rock-salt ZnO (Fm-3m), +0.5% uniaxial strain along [001] | TPSS | cell volume per atom 9.9 Å3/atom [measured: unstrained ZnO (P63mc): volume = 11.90 Å³/atom (293 K, diffraction)]
C3IN (P21/m), 3 GPa | r2SCAN+D3(BJ) | cell volume per atom 17.4 Å3/atom